Calculated properties

Crystal; Symmetry; Case; experiment; Theory; Remark; Result
TiZrSr₂O₆; P4mm; -; -; PBE+U; doubtful: it includes the strain energy of another functional's geometry; ΔE relative to Amm2 -0.08 meV atom⁻¹
SnSi3Ge4; I-42m; +3.6% shear strain between [001] and [110]; -; r2SCAN; -; "strain energy 6.214 meV atom⁻¹; τ_shear 2.411 GPa"
barium monoferrite (Fe₂BaS₄); -; -2% uniaxial strain along [100]; -; LDA; -; highest spin moment of any atom 2.532 μ_B
HfSi₅N₈; I4̄; -; -; GFN1-xTB (tight binding); doubtful: the cell is unstable against strain in DFT; "isotropic shear modulus μ (Hill approximation) 66.24 GPa; VRH Young's modulus 177.9 GPa; elastic modulus C11 252.6 GPa; elastic modulus C12 170.4 GPa; elastic modulus C13 152.8 GPa; elastic modulus C33 246.6 GPa"
Ti2TaVC4; C2/m; -; -; GFN1-xTB (tight binding); -; B_0 247 GPa
baddeleyite (zirconium(IV) oxide); -; +1.6% biaxial strain in the (010) plane; unstrained ZrO2 (P21/c): volume = 11.72 Å³/atom (diffraction); PBEsol; -; mean atomic volume 11.8 Å^3/atom
SnGaMn₆; P6̄m2; spins ferromagnetic; -; AM05; doubtful: it includes the strain energy of another functional's geometry; heat of formation 0.08 eV atom⁻¹
TaNbRu2; P4mm; at 4 GPa; -; PBEsol; -; ΔV/V -1.543 %
Co₄NbTa; P6̄m2; -; -; PBEsol; doubtful; net magnetic moment μ 0.09 μ_B/atom
1T-hafnium(IV) selenide; P3̄m1; +1.6% biaxial strain in the (0001) plane, other dimensions held; -; optB88-vdW; without LO-TO splitting; highest-frequency Γ mode without LO–TO splitting 211 1/cm
Zn4Ga2O7; P63/mmc; -; -; PBEsol; -; heat of formation -1.65 eV atom⁻¹
thallium tetrafluoroaluminate; P4/mmm; -1.5% uniaxial strain along [001]; -; LDA; -; calculated E_g (direct) 4.187 eV
zinc metasilicate; R32; +1.2% uniaxial strain along [0001]; unstrained ZnSiO3 (C2/c): volume = 11.05 Å³/atom (diffraction); rigid-ion Morse (force field); -; mean atomic volume 9.0 Å^3/atom
AISe; R3̄m; -; "a = 3.947, c = 19.884 Å (α-NaFeO2 type, 300 K, metastable high-pressure phase at 1 bar); AgInSe2 (chalcopyrite, I-42d): density = 5.82 g/cm³ (298 K)"; r2SCAN; -; "ρ 7.005 g cm⁻³; nearest-neighbor distance averaged over all atoms 2.806 Å; length of lattice vector a 3.966 Å; cell parameter along the c axis 19.87 Å; minimum distance from Ag to any other atom 2.866 Å"
Sr2AlSbO6; Fm-3m; +1.5% uniaxial strain along [110]; -; PBE; -; ε_s 22.0
Nb₂Ti₄CN₅; P3̄m1; on the lattice of Hf4Nb2CN5; -; r2SCAN; -; "nearest-neighbor distance averaged over all atoms 2.224 Å; average distance from the Ti site to its 6 nearest neighbors 2.251 Å"
NbY₃O₇; Cmmm; -; -; r2SCAN; -; "length of lattice vector a 7.360 Å; lattice constant b 10.54 Å; cell parameter along the c axis 3.810 Å; ρ 5.301 g cm⁻³; nearest-neighbor distance averaged over all atoms 2.091 Å"
Ni₃Pt₃Fe₂; P4mm; -1% uniaxial strain along [001]; -; PBEsol; -; calculated electronic band gap 0.00 eV
Al₈Cu₄Lu; I4/mmm; -; -; PBE; -; heat of formation -0.29 eV atom⁻¹
Al₅As₂Sb₃; I4̄m2; -; -; PBE+D3(BJ); -; m_e* 0.15 m_e
Zr2GeSi3; C2/m; -; -; PBE; -; electronic density of states near the Fermi level (within about 0.4 eV) 0.265 states/eV per atom
NbTiN₂; P4/mmm; -0.5% uniaxial strain along [001]; -; LDA; -; mean atomic volume 9.7 Å^3/atom
RuCoNa₂O₄; C2/m; +1.6% biaxial strain in the (100) plane; -; PBE; -; "length of lattice vector a 10.83 Å; lattice constant b 3.076 Å; cell parameter along the c axis 5.383 Å; ρ 5.071 g cm⁻³; nearest-neighbor distance averaged over all atoms 2.140 Å; shortest Co–neighbor distance in the first coordination shell 2.101 Å"
NiSe; F-43m; on the lattice of CuSe; -; PET-OMat-S (machine-learned potential); -; "isotropic shear modulus μ (Hill approximation) 9.32 GPa; VRH Young's modulus 26.28 GPa; elastic modulus C11 56.76 GPa; elastic modulus C12 45.00 GPa; elastic modulus C44 12.69 GPa; Poisson's ratio from the Hill-averaged bulk and shear moduli 0.410"